First-principles data

1. As3Ge2PZn2 in #5: HSE06 calculated least direct gap 1.43 eV
2. Ge2Se6Si in #15: HSE06 calculated least direct gap 1.99 eV
3. CuO3Ta in #12: HSE06 calculated least direct gap 3.05 eV, calculated band gap with spin-orbit coupling 2.95 eV, density 6.87 g/cm³, energy above competing phases 8 meV/atom; vs experimental value: CuO3Ta (R-3c): band gap 2.23 eV (powder, diffuse reflectance)
4. GaAlN2 in P3m1: HSE06 calculated least direct gap 4.24 eV, calculated band gap with spin-orbit coupling 4.23 eV, density 4.76 g/cm³, energy above competing phases 8 meV/atom
5. Ca2InN4Sb in #31: HSE06 calculated least direct gap 2.07 eV, density 4.68 g/cm³, energy above competing phases 179 meV/atom
6. O6RhScSr3 in #167: HSE06 calculated least direct gap 4.28 eV
7. TiCl2F in Immm: r2SCAN+U+rVV10 calculated least direct gap 1.89 eV
8. Ga4O8Sn in #12: HSE06 calculated least direct gap 4.15 eV
9. Ba6Nb4O18Sn in #166: r²SCAN calculated least direct gap 3.77 eV
10. olivine-type CaGeMgO4: HSE06 calculated least direct gap 5.59 eV, calculated band gap with spin-orbit coupling 5.58 eV, density 3.71 g/cm³, energy above competing phases -6 meV/atom
11. Pb3Se24Tb14 in #5: HSE06 (remark: 4f levels left out) calculated least direct gap 2.55 eV, calculated band gap with spin-orbit coupling 2.23 eV
12. ZB gallium(III) arsenide: HSE06 calculated least direct gap 1.45 eV; vs experimental value: band gap 1.43 eV (zincblende)
13. Cu2MoSe4 in #121: rev-vdW-DF2 calculated least direct gap 1.06 eV
14. sulvanite Cu3VS4 in P-43m: r²SCAN calculated least direct gap 1.53 eV
15. AlIn3P4 in #121: HSE06 calculated least direct gap 2.05 eV; vs experimental value: AlIn3P4 (alloy, P63mc): band gap 2.05 eV (nanostructure, 300 K, cathodoluminescence)
16. SrZrGeO5 in C2/c: HSE06 calculated least direct gap 5.49 eV, calculated band gap with spin-orbit coupling 5.49 eV